DyPd7Au4 [P-1] by DFT-r2SCAN → V/N 16.5 Å³/atom
Zr2CdN [Cmcm] by DFT-r2SCAN → V/N 17.0 Å³/atom
CaMgBi2 [#129] by r²SCAN+rVV10 → V/N 29.4 Å³/atom
KLaCr2O8 [#14] by r²SCANh → V/N 14.9 Å³/atom; vs expt.: volume = 15.01 Å³/atom (diffraction)
wurtzite HgTe by HSE06+D3 → V/N 33.5 Å³/atom; vs expt.: HgTe (F-43m): volume = 33.70 Å³/atom (diffraction)
LiCa8Mn15Sb16 [#8] by r²SCAN+rVV10 → V/N 25.9 Å³/atom
β-LaSc3(BO3)4 by DFT-HSE06 → V/N 11.1 Å³/atom; vs expt.: LaSc3(BO3)4 (Cc): volume = 11.10 Å³/atom (diffraction)
CrRh5 [#65] by OFR2 → V/N 13.2 Å³/atom